DFT results

## O3-nickel(IV) oxide
r2SCAN0 results
calculated direct band gap: 3.792 eV

## B2 MgLi in Pm-3m
GGA-PBEsol results
volume: 19.8 Å^3/atom

## TaAg2AsO6 in R-3
LDA results
remark: doubtful: it includes the strain energy of another functional's geometry
E_f: -1.68 eV atom⁻¹

## Ba2AlTaO6 in P4/mmm
GGA-PBE results
static dielectric constant: 49.2

## Al3GaIn2N6 in Cm, -3.6% equibiaxial strain in (001), other strain components zero
GGA-PBE results
E(ε) − E(0): 41.85 meV/atom
mean in-plane stress σ∥ (positive = tensile): -15.92 GPa

## InScYN3 in P3m1
PET-OMAD-S (machine-learned potential) results
E_f: -1.24 eV atom⁻¹

## Sc2H3P3O9 in P6_3/m
HSE03 results
calculated direct band gap: 6.425 eV

## monoclinic yttrium(III) oxide in C2/m
GGA-PBEsol results
density: 5.563 g cm⁻³
average nearest-neighbor distance ⟨dNN⟩: 2.221 Å
lattice parameter along the a axis: 13.83 Å
lattice constant b: 3.471 Å
c: 8.558 Å
β angle of the conventional unit cell: 100.2 deg
observed: density = 5.41 g/cm³ (monoclinic, theoretical (X-ray) density), a = 13.892, b = 3.494, c = 8.614 Å (synchrotron powder XRD, on the paper's own axes)

## MoW2O9 in P4/mmm, pressurized to 1.5 GPa
GGA-PBE results
remark: doubtful
density of states N(E) averaged over approximately EF ± 0.4 eV: 0.102 states/eV per atom

## orthorhombic tridymite (silicon dioxide) in C222_1, biaxial ε∥ = +2.4%, (001) plane
HSE06@PBE results
calculated direct band gap: 7.242 eV
observed: unstrained SiO2 (P42/mnm): optical gap = 8.75 eV (single crystal, 290 K, optical absorption threshold)

## GdGa in Cmcm, +1% biaxial strain in the (001) plane, other dimensions held
GGA-PBEsol results
average nearest-neighbor distance ⟨dNN⟩: 2.827 Å
minimum first-shell coordination distance d_min of Gd: 3.060 Å
longest Gd bond length in the first coordination shell: 3.188 Å

## 6H-carborundum in P6_3mc, starting from P63mc structure 2
GW (G₀W₀@PBE) results
calculated bandgap energy: 2.92 eV
observed: band gap = 3.0 eV (6H, indirect)

## Sn3Eu3Sr11As12 in R3
PBE+U results
highest spin moment of any atom: 6.740 μ_B

## Co3YB2 in P6/mmm, biaxial ε∥ = +3%, (0001) plane
WC results
calculated bandgap energy: 0.00 eV
observed: unstrained Co3YB2 (P6/mmm): band gap = 0 eV (a metal, no gap)

## HgCdSe2 in Cm
MACE-MPA-0+D3(BJ) (machine-learned potential) results
Hill shear modulus: 10.54 GPa
Young's modulus (Voigt–Reuss–Hill average): 29.25 GPa
Poisson's ratio (Voigt–Reuss–Hill average): 0.388
longitudinal wave speed cL in a polycrystal: 2.936 km/s
transverse wave speed cT in a polycrystalline solid: 1.258 km/s
elastic Debye temperature θD: 137.2 K

## SnFe2SrO6 in P4/mmm
PET-OMat-S (machine-learned potential) results
bulk modulus B0: 141 GPa

## CuNaHBr2 in Pmmm, pressurized to 5 GPa
PET-OMat-S (machine-learned potential) results
volume: 17.1 Å^3/atom

## AuGaSeTe in P4/mmm
r²SCAN results
remark: without LO-TO splitting
highest-frequency Γ mode without LO–TO splitting: 183 1/cm

## wurtzite cadmium(II) sulfide in P6_3mc
LDA results
total energy per atom referenced to the zinc-blende (B3) structure: -1.07 meV/atom

## LiKTe in P4/nmm
SevenNet-l3i5 (machine-learned potential) results
remark: without LO-TO splitting
highest-frequency Γ mode without LO–TO splitting: 283 1/cm

## Hf2ZrPb3O9 in P4/mmm
GGA-PBEsol results
E_f: -2.52 eV atom⁻¹

## Y4PbSrO8 in Amm2
r²SCAN results
remark: doubtful: it includes the strain energy of another functional's geometry
E_f: -3.31 eV atom⁻¹

## CsSnI2Br perovskite in P4/mmm, -1.5% uniaxial strain along [100]
GGA-PBEsol results
E(ε) − E(0): 1.491 meV/atom
σ (uniaxial, tension positive): -0.624 GPa

## PtRh2 in R32
optB86b-vdW results
remark: doubtful: it includes the strain energy of another functional's geometry
E_f: 0.06 eV atom⁻¹